Simulation summary

Compound & Space group & System & Theory & Remark & Result & lab value \\
\hline
tetragonal La$_2$NiGa$_{10}$ & I4/mmm, no. 139 & - & DFT-r2SCAN & - & calculated energy band gap 0.00 eV & - \\
CsCl-type IrGa & Pm-3m & - & DFT-r2SCAN & - & total magnetic moment per atom 0.00 Bohr magnetons per atom & - \\
TiNiH & P4/mmm & - & DFT-r2SCAN & - & largest local moment 0.55 Bohr magnetons; magnetisation μ$_{0M}$ 0.52 T; Fermi-level spin polarization magnitude 8 %; FM stabilisation energy against the most favourable competing order 16 meV per magnetic atom & - \\
Fr2PoO3 & Pnma & - & DFT-r2SCAN & - & mean atomic volume 29.6 Å³ per atom & - \\
orthorhombic Sr$_2$CaICl$_5$ & Pca2$_1$, no. 29 & - & r2SCAN+rVV10 & - & crystal density 3.31 g/cm³; decomposition energy ΔE$_d$ (compound minus competing phases) 36 meV per atom; cohesive energy 4.27 eV atom⁻¹ & - \\
orthorhombic Li$_2$La$_2$Ge$_3$ & Cmcm, no. 63 & wavelength: 633, thickness: 10 & r2SCAN+rVV10, from the optical spectrum & - & Drude plasma frequency 1.73 eV & - \\
SrCaAl2Ge2 & P-6m2 & - & DFT-PBEsol & - & E$_{form}$ -0.49 eV atom⁻¹ & - \\
trigonal TlLu(SO$_4$)$_2$ & P-3, no. 147 & - & r2SCAN+rVV10 & without LO-TO splitting & highest optical phonon frequency at Γ 1275 cm^-1 & - \\
monoclinic CaLa$_2$O$_3$Te & C2/m, no. 12 & - & DFT-r2SCAN & - & total magnetic moment per atom 0.00 Bohr magnetons per atom & - \\
monoclinic SrNb$_2$O$_6$ & C2/m, no. 12 & - & DFT-HSE06 & - & calculated smallest direct gap 5.21 eV & SrNb2O6 (P21/c): band gap = 4.18 eV (powder, UV-vis diffuse reflectance absorption edge) \\
tetragonal MgFe$_2$B$_2$ & I4/mmm, no. 139 & - & DFT-r2SCAN & - & E$_{form}$ -0.12 eV atom⁻¹ & - \\
CaRhIn2 & Cmcm & - & DFT-r2SCAN & - & crystal density 6.97 g/cm³; decomposition energy ΔE$_d$ (compound minus competing phases) -33 meV per atom; cohesive energy 3.71 eV atom⁻¹; electronic density of states at the Fermi level N(E$_F$) 0.46 per eV per atom & - \\
rhombohedral B$_3$PS$_2$ & R3m, no. 160 & - & r2SCAN+rVV10 & - & hole effective mass in the heaviest direction 1.40 m₀; energy separation between the highest and second-highest valence bands at the VBM k-point 0.38 eV; smallest splitting between the lowest and next conduction bands near the conduction band minimum 0.69 eV; smallest energy separation to the next band among states near the valence band maximum 0.28 eV; limited conduction-band density-of-states mass 2.50 m₀ & - \\
tetragonal CdZnSi$_2$Sb$_4$ & I-4, no. 82 & - & r2SCAN+rVV10 & - & crystal density 5.25 g/cm³; decomposition energy ΔE$_d$ (compound minus competing phases) 68 meV per atom; cohesive energy 2.95 eV atom⁻¹ & - \\
orthorhombic SrBiO$_2$Br & Cmcm, no. 63 & - & DFT-HSE06 & - & total magnetic moment per atom 0.00 Bohr magnetons per atom & - \\
KBa & P-3m1 & - & DFT-r2SCAN & - & crystal density 2.04 g/cm³; cohesive energy 1.43 eV atom⁻¹; electronic density of states at the Fermi level N(E$_F$) 0.83 per eV per atom & - \\
galena (PbS) & Fm-3m, no. 225 & - & an optimally tuned hybrid (PBE-based) & - & tuned short-range Hartree–Fock exchange fraction 18.1 %; Wannier function spread (tuning orbital) 4.16 Å² & - \\
tetragonal LiMg$_4$Au$_5$Ge$_5$ & I-4, no. 82 & wavelength: 633, thickness: 10 & DFT-PBEsol & - & minimum principal-axis plasma energy ħω_p,min 5.91 eV; second-highest principal plasma energy divided by the highest 1; transparency bandwidth above the lowest plasmon energy 0.00 eV; 633 nm reflectivity 69 %; localized surface plasmon resonance quality factor −ε$_1$/ε$_2$ at 633 nm 1.31; CIELAB L* 72 & - \\
BeSiS & Pnma & - & DFT-r2SCAN & - & mean atomic volume 16.5 Å³ per atom & - \\
tetragonal ThSbTe & P4/nmm, no. 129 & - & r2SCAN+rVV10 & - & width of the hyperbolic energy window 0.82 eV; chroma 9; CIELAB L* 66; a* -2; b* value -9; minimum principal-axis plasma energy ħω_p,min 1.04 eV & - \\
trigonal LiScMo$_2$O$_8$ & P-3m1, no. 164 & - & r2SCAN, of the electrons alone, at long wavelengths & - & refractive index 1.894; birefringence magnitude 0.127 & - \\
Tm4IrHg2Cd & P4/mmm & - & DFT-r2SCAN & - & mean atomic volume 22.6 Å³ per atom & - \\
CaCu4Al & Cmmm & - & DFT-r2SCAN & - & phonon-limited resistivity at 300 K along the most conductive direction (r2SCAN) 6.70 micro-ohm cm; maximum-to-minimum directional resistivity ratio from the r²SCAN functional 1.9; Ziman resistivity ρ$_e$-ph at T = 77 K 1.30 micro-ohm cm; r2SCAN phonon-limited TCR at 300 K 0.365 % per K; Drude relaxation time at 300 K (r2SCAN) 12.5 fs; unscreened plasma frequency ω$_p$ from the r²SCAN functional 6.86 eV & - \\
orthorhombic Ba$_2$Pb & Pnma, no. 62 & - & DFT-HSE06 & - & calculated smallest direct gap 0.38 eV & - \\